DFT results

Mg2InAl3O8 (Cm) by MACE-MPA-0 (machine-learned potential) => compression modulus 168 GPa
Mn2FeCo (Immm) by DFT-PBEsol => DOS within ~0.2 eV of E_F 1.362 states/eV per atom, average band velocity magnitude at E_F 2.288 10⁵ m/s, spin polarisation in the vicinity of the Fermi level 33.80 %, maximum local spin moment 2.127 μ_B
In2GaAl3P6 (P31m) by SevenNet-0 (machine-learned potential) => Debye temperature (elastic) 358.8 K
rock-salt ScN (Fm-3m), (001) surface, 6.7 Å film by DFT-PBE (remark: doubtful: the gap is so narrow that the bands may be crossed or inverted) => calculated energy gap 0.10 eV; vs experiment: bulk ScN (rock salt, Fm-3m): band gap = 1.2 eV (ARPES)
SiGe (Iba2), As substitutional on Ge (As_Ge), sublattice concentration 1/16 by DFT-PBE => unit cell dimension a 6.849 Å, length of lattice vector b 6.852 Å, length of lattice vector c 6.841 Å, avg. dopant–NN distance (4 neighbors) 2.498 Å, relative change in volume per atom 0.210 %
ScAu2 (I4/mmm), (001) slab, d_slab = 4.4 Å by WC => work function φ 4.30 eV
Sc2GaN3 (I4/mmm), (001) slab, d_slab = 13.2 Å by DFT (LDA) => calculated min. direct gap 0.172 eV
Cu2ScGaO4 (P-3m1), neutral Ga interstitial (Ga_i), supercell size: 32 atoms by DFT-PBE (remark: doubtful) => total spin moment m_s of the cell 0.117 μ_B, maximum local spin moment 0.023 μ_B
Zn2SSe (R3m), (11-20) slab, d_slab = 5.8 Å by RPBE => electron affinity χ 3.31 eV
RuPd2NiGe2 (P-4m2), neutral missing Ge atom (v_Ge), 24-atom simulation cell, with respect to the elemental phases by DFT-PBEsol => formation energy 2.96 eV
KCl, (110) slab, d_slab = 9.0 Å by PET-MAD-S 1.6+D3(BJ) (machine-learned potential) => surface energy 0.39 J/m2; vs experiment: KCl (Fm-3m): surface energy = 0.11 J/m² (298 K)
ScAlO3 (R3c), Pb substitutional on Al (Pb_Al), x_Pb = 25% by mBJ => calculated largest E_g near the Fermi energy 2.628 eV, calculated energy gap between occupied and unoccupied states 0.731 eV